Calculated properties

HSE06@PBE gives In2AsBr in P-6m2 (remark: doubtful: the step to a band edge, which was taken from another method's bands, may not hold here) a computed smallest direct gap of 0.632 eV.
PBEsol gives ScBSb2 in Amm2 a volume of 21 Å³ per atom.
PBEsol gives CoAu2Cu in C2/m a shortest distance from Cu to its first shell of neighbours of 2.655 Å and a longest distance from Cu to its first shell of neighbours of 2.806 Å.
PBE predicts that trigonal K3NaCr2O8 (-3% [0001] uniaxial strain) has a lattice constant a of 5.986 Å, a lattice constant c of 7.396 Å, a density of 2.693 g/cm³, a mean distance to the nearest neighbour of 1.924 Å, a shortest distance from Na to its first shell of neighbours of 2.388 Å and a longest distance from Na to its first shell of neighbours of 2.388 Å. In the lab, unstrained K3NaCr2O8 (hexagonal, P-3m1) shows a density of 2.767 g/cm³. In the lab, unstrained K3NaCr2O8 (P-3m1) shows a = 5.857, c = 7.521 Å (diffraction).